Simulation summary

| crystal | symmetry | system | measured | theory | result |
|---|---|---|---|---|---|
| FeCoNi6 | Fm-3m | - | - | r2SCAN | net spin moment 1.19 Bohr magnetons per atom |
| Ga | Fm-3m | - | Ga (Cmcm): volume = 18.63 Å³/atom (220 K, diffraction) | r2SCAN | volume per atom 17.9 Å^3/atom |
| BaFeO₃ | P6₃/mmc, #194 | - | BaFeO3 (R3m): volume = 13.08 Å³/atom (293 K, diffraction) | r2SCAN | volume per atom 12.9 Å^3/atom |
| MnAlAsSe | Pmm2, #25 | - | - | HSE06 | calculated band gap Eg 2.27 eV |
| copper(II) gallate | I4₁/amd, #141 | - | - | r2SCAN+U | shear modulus G 76 GPa; modulus of elasticity 201 GPa |
| Mg₃Ti₄N₇ | R3, #146 | double counting: following, bands: r2scan, kelvin: 600, wavelength: 5000 | - | r2SCAN+DMFT at 600 K with no U on the anions, paramagnetic, from the conductivity under 0.5 eV | effective plasma frequency ωp from the DMFT optical spectral weight below 0.5 eV 2.95 eV |
| BaCu2O4 | Cmmm | temperature: 300, mass of: Ba, mass: 300.0 | - | Boltzmann equation in r2SCAN, with Ba's mass set to 300 | relative coherence contribution to the lattice thermal conductivity at room temperature (BTE, r2SCAN, one element's mass changed) 2.30 %; four-phonon contribution to the total scattering rate of heat-carrying phonons at room temperature with one element's mass modified (BTE, r2SCAN) 9.8 %; phonon MFP at 50% κL accumulation at room temperature from the r2SCAN BTE with the atomic mass of one element modified 14.8 nm; lattice thermal conductivity along the a axis at room temperature from the Boltzmann transport equation in r2SCAN with the atomic mass of one element changed 26.75 W/mK; b-direction κph at room temperature from the Peierls–Boltzmann equation at the r²SCAN level, with one element assigned a different atomic mass 4.10 W/mK; c-axis lattice thermal conductivity at room temperature from the Boltzmann transport equation in r2SCAN with the atomic mass of one element altered 4.80 W/mK |
| AlTaSiO₆ | P4₂nm, #102 | - | - | MPB, on r2SCAN with the gap of HSE06 | lower wavelength bound of a waveguide's anomalous-dispersion regime 570 nm |